Simulation summary

Q: What does PBE give for argutite (GeO2) (biaxial ε∥ = +0.75%, (110) plane)?
A: The atomic volume is 10 Å3/atom.
In the lab, unstrained GeO2 (P42/mnm) shows a volume of 9.21 Å³/atom (diffraction).